DFT-HSE06 run on (010) Mg3Zn3S5Se surface in Cm, film 5.9 angstroms in thickness finished: calculated Eg (direct) = 3.654 eV
DFT-r2SCAN run on (110) Rb2PdCl3I surface in Amm2, film 6.2 angstroms in thickness finished: calculated Eg (direct) = 1.601 eV
HSE12 run on (100) RbCa2Cl5 surface in Immm, film 10.5 angstroms in thickness finished: calculated Eg (direct) = 5.811 eV
HSE12s+SOC run on (010) Cd2SeTe surface in Pmc2_1, film 7.7 angstroms in thickness finished: calculated Eg (direct) = 1.716 eV
HSE12 run on InGa2AlSe6 in C2/c finished: calculated Eg (direct) = 1.337 eV
DFT-HSE06 run on (11-20) Y2PtAs2 surface in P6_3mc, film 8.5 angstroms in thickness finished: calculated Eg (direct) = 0.405 eV
DFT-r2SCAN run on (010) KHO surface in P2_1/c, film 5.9 angstroms in thickness finished: calculated Eg (direct) = 3.474 eV
DFT-HSE06 run on (11-20) GaAl3N2P2 surface in P3m1, film 5.2 angstroms in thickness finished: calculated Eg (direct) = 2.324 eV
DFT-r2SCAN run on LiSb3O4Cl2 in Amm2 finished: calculated Eg (direct) = 2.995 eV
DFT (LDA) run on 6H-PbI2 finished: calculated Eg (direct) = 2.060 eV [lab value: PbI2 (P-3m1): band gap = 2.55 eV (a direct gap, at about 4 K, from the exciton series)]
DFT-PBEsol run on (11-20) MgCd3S3Se surface in P3m1, film 4.1 angstroms in thickness finished: calculated Eg (direct) = 2.512 eV
DFT-HSE06 run on (100) Na2InGaSe4 surface in I-4, film 16.8 angstroms in thickness finished: calculated Eg (direct) = 2.319 eV
DFT-HSE06 run on (101) Rb2ZrCl4Br2 surface in I4/m, film 17.9 angstroms in thickness finished: calculated Eg (direct) = 4.612 eV [lab value: bulk Rb2ZrCl4Br2 (alloy, Fm-3m): optical gap = 3.78 eV (optical band gap)]
HSEsol run on Ga3Al2P5 in Imm2, (100) surface, 7.7 Å film finished: calculated Eg (direct) = 1.988 eV
DFT-PBEsol run on (100) GeSiC2 surface in Ama2, film 5.3 angstroms in thickness finished: calculated Eg (direct) = 0.288 eV
GW (G₀W₀@r²SCAN) run on Ge2Bi2Se5 in P-3m1, sheet, 2 layers finished: calculated Eg (direct) = 0.689 eV
HISS+SOC run on (11-20) LiLuSTe surface in P3m1, film 8.2 angstroms in thickness finished: calculated Eg (direct) = 3.389 eV
DFT-HSE06 run on SrLaAuSTe2 in Cmcm, (010) surface, 7.2 Å film finished: calculated Eg (direct) = 1.629 eV
DFT-HSE06 run on TlInSe, (100)-oriented slab, thickness t ≈ 11 Å (ordered-cell indices), Ag substitution at the outermost Tl sites finished: calculated Eg (direct) = 0.857 eV
DFT-r2SCAN run on RbBS2 in R-3c, (11-20) surface, 7.9 Å film finished: calculated Eg (direct) = 3.109 eV
DFT-PBEsol run on (110) ScInZnSe3 surface in Cmcm, film 7.5 angstroms in thickness finished: calculated Eg (direct) = 1.777 eV
HISS run on (100) MgCd2S2Se surface in Imm2, film 4.1 angstroms in thickness finished: calculated Eg (direct) = 3.753 eV
HSE12s run on (010) Rb2Na3Br5 surface in C2/m, film 6.7 angstroms in thickness finished: calculated Eg (direct) = 4.424 eV
DFT-HSE06 run on (101) Lu2MoO6 surface in I-42m, film 11.6 angstroms in thickness finished: calculated Eg (direct) = 4.784 eV
HISS run on (100) CdHg2Zn2Te5 surface in I-4m2, film 6.7 angstroms in thickness finished: calculated Eg (direct) = 1.983 eV
HSEsol run on (010) Sn2Ge3S2Se3 surface in Cm, film 5.9 angstroms in thickness finished: calculated Eg (direct) = 0.956 eV
DFT-PBEsol run on (010) Pb4SSeTe2 surface in Cm, film 11.0 angstroms in thickness finished: calculated Eg (direct) = 0.685 eV
HSE06+D3 run on Pt3SeS5 in Cm, two-dimensional structure, 2-layer finished: calculated Eg (direct) = 1.786 eV, directionally averaged hole effective mass (harmonic mean) = 0.829 m_0
HSE12 run on (100) SrO2 surface in Cmcm, film 5.2 angstroms in thickness finished: calculated Eg (direct) = 4.353 eV
N12-SX run on TiSn3S8 in P2/m, two-dimensional structure, 2-layer finished: calculated Eg (direct) = 1.926 eV
sX-LDA run on fergusonite LuNbO4 finished: calculated Eg (direct) = 5.253 eV
N12-SX run on MgCd2HgTe4 in P3m1, (11-20) surface, 11.5 Å film finished: calculated Eg (direct) = 1.962 eV